Simulation summary

According to r²SCAN+U, Li$_2$NiMnO$_4$ in C2/m, #12 has a calculated band gap of 1.43 eV.
According to HSE, NaWB$_3$O$_8$ in P1, #1 has a calculated band gap of 4.55 eV.
At the G0W0 with spin-orbit coupling level, Cd$_5$Te$_4$Cl$_2$ in P4$_2$/nmc, #137 shows a calculated band gap of 1.85 eV.
At the r²SCAN level, LaPdCd in P$\bar{6}$2m, #189 shows a calculated band gap of 0.00 eV.
At the HSE level, GaBrCl in C2/m shows a calculated band gap of 3.97 eV.
According to vdW-DF3-opt2, Pb$_3$MgTe$_2$I$_4$ in P$\bar{3}$m1, #164 has a calculated band gap of 1.23 eV.
According to HSE, Na$_2$MgSnTe$_4$ in I$\bar{4}$, #82 has a calculated band gap of 1.95 eV.
According to r²SCAN, ScTaN2 in P63/mmc has a calculated band gap of 0.00 eV.
Experiment gives Cu2Se (cubic, Fm-3m) a band gap of 1.4 eV (indirect). At the r²SCAN+rVV10 level, Cu$_2$Se (copper(I) selenide) in P4$_3$2$_1$2, #96 shows a calculated band gap of 0.60 eV.
At the HSE06+D3 level, BiBr$_2$F in Pmmn, #59 shows a calculated band gap of 3.01 eV.
At the HSE level, LiScS$_2$ in R$\bar{3}$m, #166 shows a calculated band gap of 2.48 eV.
At the HSE level, Ga$_9$As$_7$S$_2$Cl$_2$ in Imm2, #44 shows a calculated band gap of 1.48 eV.
At the HSE level, KAgCrO4 in P63 shows a calculated band gap of 3.53 eV.
At the HSE level, PbBeGeO4 in I-4 shows a calculated band gap of 4.67 eV.
According to HSE, LiBH$_4$ (lithium borohydride) in Cc, #9 has a calculated band gap of 7.88 eV.
Experimentally, AgNbO3 (perovskite) has a band gap of 2.7 eV (approximate value). According to r²SCAN+rVV10, AgNbO$_3$ (silver niobate) in R3c, #161 has a calculated band gap of 2.31 eV.
According to r²SCAN, Sc$_3$BC$_2$ in P4/mmm, #123 has a calculated band gap of 0.00 eV.
According to HSE, AlI$_3$ (aluminum iodide) in P2$_1$/c, #14 has a calculated band gap of 4.00 eV.
According to DD-RSH-CAM with spin-orbit coupling, ordered InI$_{0.5}$Cl$_{0.5}$ in R$\bar{3}$m, #166 has a calculated band gap of 1.40 eV.
Experiment gives B2O3 (α, hexagonal, P3121) a band gap of 9.0 eV. At the HSE level, B$_2$O$_3$ (boron oxide) in P3$_2$, #145 shows a calculated band gap of 8.41 eV.
At the HSE level, In2SnI4 in Cmmm shows a calculated band gap of 1.31 eV.
Experiment gives NbOI2 (C2) an optical gap of 1.74 eV (nanostructure, 100 nm, optical absorption). According to r²SCAN+D4, NbOI$_2$ (niobium oxide diiodide) in Pmn2$_1$, #31 has a calculated band gap of 1.10 eV.
According to HSE, Cu$_3$PoS$_3$Cl in R3m, #160 has a calculated band gap of 1.71 eV.
At the vdW-DF3-opt2 level, Hg$_2$HPO$_4$ in C2, #5 shows a calculated band gap of 1.54 eV.
At the GW (G0W0@r²SCAN) level, CaAl$_2$As$_2$ in P6$_3$/mmc, #194 shows a calculated band gap of 1.17 eV.
At the r²SCAN+rVV10 level, Li$_2$MgSnTe$_4$ in I$\bar{4}$2m, #121 shows a calculated band gap of 1.32 eV.
According to HSE, Si(OH)$_2$F$_2$ in P2$_1$/c, #14 has a calculated band gap of 8.60 eV.
According to r²SCAN, KLiSeO$_3$ in Cmc2$_1$, #36 has a calculated band gap of 4.45 eV.
According to HSE, Mg$_6$SbAsN$_2$ in P4/mmm, #123 has a calculated band gap of 1.81 eV.
According to DD-r²SCANH with spin-orbit coupling, CaZn(SCN)4 in P-1 has a calculated band gap of 6.30 eV.
At the r²SCAN+rVV10 level, LuAgTe$_2$ in P$\bar{4}$2$_1$m, #113 shows a calculated band gap of 1.04 eV.
According to r²SCAN+rVV10, Cs$_4$BaI$_6$ in P4/mmm, #123 has a calculated band gap of 3.34 eV.